DFT results

formula & symmetry & case & theory & remark & result & lab value \\
\hline
gray Se & - & -2.25% uniaxial strain along [11-20], other dimensions held & rev-vdW-DF2 & - & mean electron mass 0.09 electron masses & - \\
NiPt₂Fe & #123 & - & DFT-r2SCAN & not the ground state & net moment 1.29 μB per atom & - \\
NiPt₂IrSi₄ & #6 & -3% biaxial strain in the (100) plane & DFT-PBEsol & - & density of states within about 0.2 eV of the Fermi level 0.243 states/eV per atom; energy relative to the unstrained cell 26.72 meV/atom; mean in-plane stress, positive in tension -10.41 GPa & - \\
Hg4ZnS5 & I-4m2 & - & Stillinger-Weber (force field) & - & volume 24.0 Å³ per atom & - \\
PdCo2B & Pnma & - & MACE-MPA-0 (machine-learned potential) & without LO-TO splitting & top optical phonon 533 cm⁻¹ & - \\
SnMg₂Cd & #216 & - & PET-OMat-S (machine-learned potential) & - & elastic constant C11 35.44 GPa; elastic constant C12 46.16 GPa; elastic constant C44 13.25 GPa & - \\
VTe₂ & - & 2D form, +3% biaxial strain in its plane & DFT-HSE06 & - & computed band gap 0.00 eV & - \\
V2TaNbO8 & Immm & +0.8% uniaxial strain along [001] & DFT-PBE & - & density of states within about 0.4 eV of the Fermi level 0.511 states/eV per atom; spin polarisation near the Fermi level 87.05 %; largest spin moment on one atom 1.675 μB; energy relative to the unstrained cell 0.614 meV/atom; uniaxial stress, positive in tension 2.465 GPa & - \\
Ta₂NbTiSi₈ & #21 & - & PET-OMat-S (machine-learned potential) & - & volume 14.6 Å³ per atom & - \\
SiGe & #6 & +2% biaxial strain in the (001) plane & DFT-PBE & - & longest distance from Si to its first shell of neighbours 2.475 Å; strain normal to the (001) plane -0.618 % & - \\
Al6PAs5 & Cm & - & DFT-HSE06 & - & computed band gap 2.08 eV & - \\
PdSe₂ & #205 & -3% uniaxial strain along [111] & PET-MAD-S 1.6 (machine-learned potential) & - & volume 20.3 Å³ per atom & unstrained PdSe2 (Pbca): volume 21.20 Å³/atom (diffraction) \\
FeSc₆Sb₂ & #189 & -1% biaxial strain in the (0001) plane & DFT-PBEsol & - & volume 20.9 Å³ per atom & unstrained FeSc6Sb2 (P-62m): volume 21.81 Å³/atom (diffraction) \\
BSb & - & 2D form & DFT-PBEsol & without LO-TO splitting & top optical phonon 721 cm⁻¹ & - \\
Co₄GeSi₃ & #4 & +2.4% uniaxial strain along [010] & GFN1-xTB (tight binding) & - & volume 12.7 Å³ per atom & - \\
CdMgSe₂ & #156 & on the lattice of MgZnSe2 & vdW-DF2 & - & elastic constant C33 88.23 GPa; elastic constant C44 9.91 GPa & - \\